formula & symmetry & case & method & V/N [Å³ per atom] & observed \\
\hline
In5N2As3 & C2 & -1.5% biaxial strain in the (001) plane & DFT (PBEsol) & 22 & - \\
Li4Ni3TeO8 & R-3m & - & PBE+U & 10 & - \\
ordered Zr0.5Ti0.5N & P4/mmm & - & PET-MAD-S 1.6 (machine-learned potential) & 11 & - \\
ordered Ta0.5Nb0.5N & P-6 & -3% strain applied along the [0001] axis & PET-OMAD-S (machine-learned potential) & 11 & - \\
cobalt aluminide (CoAl) & R-3m & - & DFT (PBEsol) & 12 & - \\
ordered In0.5Ga0.25Al0.25P & Cm & - & DFT (PBE) & 23 & - \\
WTiO4 & I-4m2 & +1% biaxial strain in the (001) plane & PBEsol+U & 11 & - \\
zinc metasilicate (ZnSiO3) & Ibam & - & DFT (PBE) & 14 & ZnSiO3 (C2/c): volume = 11.05 Å³/atom (diffraction) \\
TaNb2B2 & P4/mbm & +1.5% equibiaxial strain in (001) & PET-OMAD-S (machine-learned potential) & 13 & - \\
TaAl2 & Fm-3m & - & DFT (PBEsol) & 20 & - \\
Sn & Ia-3 & - & DFT (PBEsol) & 31 & Sn (I41/amd): volume = 27.06 Å³/atom (298 K, diffraction) \\
ordered Ge0.5Si0.5O2 & Cmmm & - & MACE-MPA-0 (machine-learned potential) & 9 & - \\
PtNi3Pb4 & R3m & - & MACE-MPA-0 (machine-learned potential) & 20 & - \\
LiCrMo2O8 & P-1 & - & PBE+U & 14 & - \\
ordered AlP0.5As0.5 & R3m & -1% equibiaxial strain in (0001) & DFT (PBE) & 22 & - \\
HfV3O8 & Pmmm & +4.5% equibiaxial strain in (001) & DFT (PBEsol) & 11 & - \\
TiVO4 & I-4m2 & starting from the F222 structure & CHGNet 0.3.0 (machine-learned potential) & 12 & - \\
ordered Sn0.5Ge0.5Se0.5Te0.5 & Pmc21 & +2% equibiaxial strain in (100) & DFT-LDA & 27 & - \\
La2Y2N3F3 & Pm & - & DFT (PBEsol) & 16 & - \\
ordered Mg0.5Hg0.5Se & R3m & - & PET-OMAD-S (machine-learned potential) & 27 & - \\
Pd3Ag3Sn2 & Pmm2 & - & PET-OMat-S (machine-learned potential) & 18 & - \\
ZrSi5N8 & R-3m & - & GFN1-xTB (tight binding) & 9 & - \\
beta-quartz GeO2 & P6222 & - & DFT (PBEsol) & 16 & GeO2 (P42/mnm): volume = 9.26 Å³/atom (diffraction) \\
rubidium hexafluoroplatinate(IV) (Rb2PtF6) & P-3m1 & - & r2SCAN meta-GGA & 16 & - \\
Au3Cd2 & C2/m & -0.5% strain applied along the [010] axis & DFT (PBEsol) & 18 & - \\
niobium (Nb) & Fm-3m & - & DFT (PBE) & 19 & Nb (Im-3m): volume = 18.56 Å³/atom (diffraction) \\
HfMoO5 & Pm & - & DFT (PBE) & 14 & - \\
TiAu & Pmma & P = 9 GPa & EAM (force field) & 17 & TiAu (Pm-3m) at ambient pressure: volume = 17.23 Å³/atom (diffraction) \\
ordered HfSn0.5Si0.5O4 & I-4m2 & +2.4% strain applied along the [110] axis & r2SCAN meta-GGA & 12 & - \\
Ba4HfO6 & R-3c & +1.5% strain applied along the [0001] axis & SevenNet-l3i5 (machine-learned potential) & 19 & - \\
GeSi5 & C2/m & -1% strain applied along the [001] axis & GFN1-xTB (tight binding) & 22 & - \\
GaAl2N3 & I-4m2 & - & DFT (PBEsol) & 11 & - \\